* SbB3N4 [No. 25], under 1.5 GPa pressure: rev-vdW-DF2 volume 10.0 Å³ per atom
* 2H-gallium antimonide: GGA-PBE volume 30.0 Å³ per atom
* ordered W0.5Mo0.5Se3 [No. 99]: GGA-PBEsol volume 33.0 Å³ per atom
* SnGe2SiO8 [No. 71], +4.5% uniaxial deformation along [001]: rigid-ion Morse (force field) volume 10.1 Å³ per atom
* Sc2PCl [No. 69], under 6 GPa pressure: r²SCAN volume 18.6 Å³ per atom
* Fe2CoPt5Ni2 [P4mm], +1% biaxial strain in the (100) plane: EAM (force field) volume 12.9 Å³ per atom
* Mo2TiSi2C5 [No. 160]: MACE-MPA-0 (machine-learned potential) volume 12.0 Å³ per atom
* AlGa2InP4 [No. 8]: MACE-MPA-0 (machine-learned potential) volume 22.3 Å³ per atom
* Nb2ZrBa3O9 [No. 65]: GGA-PBEsol volume 13.9 Å³ per atom
* NbBiBa2O6 [No. 25]: rVV10 volume 18.0 Å³ per atom
* RbCs2Br3 [No. 139]: SevenNet-l3i5 (machine-learned potential) volume 48.5 Å³ per atom
* ZnPtTaTi [No. 99]: PET-MAD-S 1.6 (machine-learned potential) volume 15.9 Å³ per atom
* Al2Fe2Ba [No. 15]: GGA-PBE volume 21.2 Å³ per atom
* MnSbSe2I [No. 12], FM: LDA volume 25.5 Å³ per atom [expt.: MnSbSe2I (C2/m): volume = 27.15 Å³/atom (153 K, diffraction)]
* ScZrGa2 [Pmmm], +2% biaxial strain in the (001) plane: MACE-MPA-0 (machine-learned potential) volume 19.2 Å³ per atom
* Ruddlesden-Popper Sr2TiO4 [I4/mmm], +0.75% biaxial strain in the (100) plane: GGA-PBEsol volume 13.5 Å³ per atom [expt.: unstrained Sr2TiO4 (I4/mmm): volume = 13.58 Å³/atom (diffraction)]
* MgFBr [No. 194], +2.4% uniaxial deformation along [1-100]: optB88-vdW volume 24.1 Å³ per atom
* NbSiC2 [P3m1]: SevenNet-0 (machine-learned potential) volume 12.3 Å³ per atom
* ordered Ba0.8Ca0.2O [No. 139], under biaxial strain of +0.8% in the (100) plane: rigid-ion Morse (force field) volume 19.7 Å³ per atom
* NiIr11 [No. 187]: GGA-PBEsol volume 13.8 Å³ per atom
* RuCoNi2Al4 [R-3m]: SevenNet-0 (machine-learned potential) volume 12.4 Å³ per atom
* ordered Si0.5Ge0.5 [No. 44]: r²SCAN volume 21.3 Å³ per atom
* GaBN2 [No. 187]: LDA volume 11.3 Å³ per atom
* In4Cl3Br [P4/mmm], at 1.5 GPa: optB88-vdW volume 27.1 Å³ per atom
* β-iron monoboride, under biaxial strain of +2.4% in the (100) plane: MACE-MPA-0 (machine-learned potential) volume 8.0 Å³ per atom [expt.: unstrained FeB (Pnma): volume = 8.23 Å³/atom (300 K, diffraction)]
* DyLaRu6C4 [P6/mmm], +1.2% biaxial strain in the (11-20) plane: GGA-PBE volume 13.0 Å³ per atom
* Ni2AgIn [P-6m2], -1.5% biaxial strain in the (0001) plane: GGA-PBEsol volume 15.5 Å³ per atom
* beta-Cr2N [P-31m], -0.75% biaxial strain in the (0001) plane: GGA-PBEsol volume 9.3 Å³ per atom [expt.: unstrained Cr2N (P-31m): volume = 9.97 Å³/atom (diffraction)]
* B1 niobium monocarbide, under biaxial strain of +2.25% in the (001) plane: MEAM (force field) volume 12.2 Å³ per atom [expt.: unstrained NbC (Fm-3m): volume = 11.16 Å³/atom (diffraction)]
* WMo3S8 [P-6m2], +1% biaxial strain in the (0001) plane: PBE+D3(BJ) volume 17.6 Å³ per atom
* MgZnO2 [Cm], Cm order: SevenNet-0 (machine-learned potential) volume 12.3 Å³ per atom
* ordered In0.5Ga0.5P [No. 156]: r²SCAN volume 22.9 Å³ per atom